First-principles data

| formula | symmetry | system | functional | cell volume per atom [Å^3/atom] | measured |
|---|---|---|---|---|---|
| alpha-quartz SiO2 | - | (11-20) plane strained biaxially by -1.5% | non-SCC DFTB (tight binding) | 11.9 | unstrained SiO2 (P3221): volume = 12.55 Å³/atom (diffraction) |
| In4As3P | P-43m, No. 215 | - | DFT-PBE | 28.8 | - |
| TiMoS4 | P-6m2, No. 187 | (0001) plane strained biaxially by +1.5% | r²SCAN+D3(BJ) | 18.9 | - |
| Cd2SSe | Pm, No. 6 | - | DFT-PBEsol | 26.5 | - |